When BaSiP2O8 in C2/m (at 1.5 GPa) is calculated with r²SCAN+D4, the average volume per atom is 12 Å³ per atom.

When Al2GaN3 in R3 is calculated with r²SCAN, the average volume per atom is 11 Å³ per atom.

We ran PBEsol on bct silicon in I4/mmm (uniaxial strain ∥ [001]: +1.5%) and found that its average volume per atom is 21 Å³ per atom. Experimentally, unstrained Si (Fd-3m) has a volume of 20.02 Å³/atom (298 K, diffraction).

We ran MACE-MPA-0 (machine-learned potential) on TaGa$_3$ in Fmmm and found that its average volume per atom is 16 Å³ per atom. When TaGa3 (I4/mmm) is measured, the volume is 16.05 Å³/atom (diffraction).

When Pd$_3$Se$_2$ in R32 is calculated with r²SCAN, the average volume per atom is 19 Å³ per atom.

When SrPt$_2$B$_2$N in I4/mmm (5 GPa) is calculated with HSE06, the average volume per atom is 13 Å³ per atom.

We ran HSE06 on MnCuZn$_6$ in P4/mmm ((001) biaxial strain, ε = -1%) and found that its average volume per atom is 14 Å³ per atom.

We ran LDA on WInO$_4$ in Cmmm and found that its average volume per atom is 12 Å³ per atom.

We ran PBEsol on Sr2MnO2Cl2 in I4/mmm (+1.6% uniaxial strain along [001]) and found that its average volume per atom is 18 Å³ per atom.

When CuGe$_2$P$_3$ in Cm is calculated with HSEsol, the average volume per atom is 19 Å³ per atom.

When BeZn3O4 in I-42m (at 5 GPa) is calculated with SevenNet-0 (machine-learned potential), the average volume per atom is 10 Å³ per atom.

When ordered Al$_{0.5}$In$_{0.5}$P in Pmn2$_1$ is calculated with LAK, the average volume per atom is 24 Å³ per atom.

When potassium lanthanum sulfide (KLaS$_2$) in R-3m (uniaxial strain ∥ [1-100]: -3%) is calculated with revTPSS, the average volume per atom is 29 Å³ per atom. Measurements on unstrained KLaS2 (R-3m) find a volume of 28.79 Å³/atom (300 K, diffraction).

We ran MACE-MPA-0 (machine-learned potential) on SrCaYAgSe$_4$ in P2/m ((001) biaxial strain, ε = -1.6%) and found that its average volume per atom is 26 Å³ per atom.

We ran OFR2 on cubic perovskite BaMoO3 in Pm-3m (-0.5% uniaxial strain along [001]) and found that its average volume per atom is 13 Å³ per atom.

When GeSbTe$_3$ in R-3 is calculated with optB88-vdW, the average volume per atom is 33 Å³ per atom.